Simulation summary

Q: What does SevenNet-l3i5+D3(BJ) (machine-learned potential) give for HgZn2Te3 (space group P1) (+2.4% uniaxial strain along [001])?
A: The volume is 27.3 Å³ per atom.

Q: What does DFT (r2SCAN) give for Zr3Hf2N4 (space group P-3m1) (-1.5% biaxial strain in the (0001) plane)?
A: The volume is 12.9 Å³ per atom.

Task: estimate the PET-OMat-S+D3(BJ) (machine-learned potential) result for MgZn6S6Se (space group R3m) (+1% biaxial strain in the (0001) plane).
Answer: volume 20.6 Å³ per atom

Q: What does WC give for cubic ZrCaO3?
A: The volume is 13.8 Å³ per atom.
Experiment gives it a volume of 12.99 Å³/atom (diffraction).

Task: estimate the PET-MAD-S 1.6 (machine-learned potential) result for In2Sc3LuF14 (space group Imm2).
Answer: volume 14.7 Å³ per atom

Task: estimate the HSE06+D3 result for C7H3F2As (space group P21/m).
Answer: volume 13.9 Å³ per atom

Task: estimate the rev-vdW-DF2 result for TlSeS (space group P21/c) (remark: doubtful: the cell's symmetry or starting geometry may have kept it from a lower structure).
Answer: volume 29.1 Å³ per atom

Q: What does rev-vdW-DF2 give for YHI2 (space group P63/mmc)?
A: The volume is 26.2 Å³ per atom.

Q: What does SevenNet-l3i5 (machine-learned potential) give for ordered W0.6Mo0.4 (space group Fmmm) (-1.5% uniaxial strain along [001])?
A: The volume is 16.0 Å³ per atom.

Task: estimate the mBEEF result for InAl5P3Sb3 (space group P3m1) (+0.8% biaxial strain in the (0001) plane).
Answer: volume 25.7 Å³ per atom

Task: estimate the r2SCAN+D3(BJ) result for C2H4O2SSe (space group Pc) (-1% uniaxial strain along [010]).
Answer: volume 11.4 Å³ per atom
In the lab, unstrained C2H4O2SSe (Pc) shows a volume of 11.87 Å³/atom (173 K, diffraction).

Q: What does r2SCAN+SOC give for PdSr3Ca (space group I4mm)?
A: The volume is 44.0 Å³ per atom.

Q: What does rev-vdW-DF2 give for HfPt2Se4Te2 (space group Cm) (-2% biaxial strain in the (001) plane)?
A: The volume is 24.0 Å³ per atom.

Q: What does DFT (PBEsol) give for Ta5Sb (space group P-62m)?
A: The volume is 18.3 Å³ per atom.

Task: estimate the MACE-MPA-0 (machine-learned potential) result for ZnAu2O4 (space group I41/a).
Answer: volume 12.6 Å³ per atom

Task: estimate the SevenNet-l3i5 (machine-learned potential) result for Mn5Au6 (space group Immm) (at 8 GPa) (remark: doubtful: it relaxed to a cell whose proportions differ from the given one's by over 8%).
Answer: volume 16.5 Å³ per atom

Task: estimate the DFT (r2SCAN) result for Cd5MgTe6 (space group P3m1).
Answer: volume 35.1 Å³ per atom

Q: What does rev-vdW-DF2 give for Hf2TaS3Se3 (space group Cm)?
A: The volume is 22.3 Å³ per atom.

Q: What does hybrid DFT (HSE06) give for In3AlSb2As2 (space group P3m1)?
A: The volume is 30.2 Å³ per atom.

Q: What does DFT (r2SCAN) give for ZnAg2Hf2F14 (space group C2/m)?
A: The volume is 14.1 Å³ per atom.

Task: estimate the DFT (PBEsol) result for GaLiZn2Se4 (space group Amm2).
Answer: volume 22.7 Å³ per atom

Q: What does DFT (r2SCAN) give for Mg3Cu2Zn2P4 (space group P-3m1) (-2.4% uniaxial strain along [11-20])?
A: The volume is 16.1 Å³ per atom.

Q: What does MEAM (force field) give for CoNi3 (space group P-6m2) (+1% biaxial strain in the (0001) plane)?
A: The volume is 11.1 Å³ per atom.

Task: estimate the rSCAN result for ordered GeS0.5Se0.5 (space group P4/mmm).
Answer: volume 21.0 Å³ per atom

Q: What does DFT (r2SCAN) give for Ag2SnSe2Te (space group Cmc21) (at 1.5 GPa)?
A: The volume is 28.8 Å³ per atom.

Q: What does DFT (PBEsol) give for Pt3Cu2 (space group R-3m)?
A: The volume is 13.8 Å³ per atom.

Task: estimate the SevenNet-l3i5+D3(BJ) (machine-learned potential) result for C2Cl4N3P (space group Cmcm) (at 1.5 GPa).
Answer: volume 17.9 Å³ per atom

Q: What does rev-vdW-DF2 give for AgAuNiSb (space group P3m1)?
A: The volume is 18.1 Å³ per atom.

Task: estimate the DFT (r2SCAN) result for Mg6SeS2Te3 (space group P31m) (+0.5% biaxial strain in the (0001) plane).
Answer: volume 28.6 Å³ per atom

Task: estimate the SevenNet-0 (machine-learned potential) result for Co2NiAl3 (space group P3m1).
Answer: volume 13.6 Å³ per atom

Task: estimate the r2SCAN+D3(BJ) result for Sn3CdO4 (space group I4mm).
Answer: volume 16.5 Å³ per atom

Task: estimate the DFT (r2SCAN) result for KBe2F5 (space group C2).
Answer: volume 12.8 Å³ per atom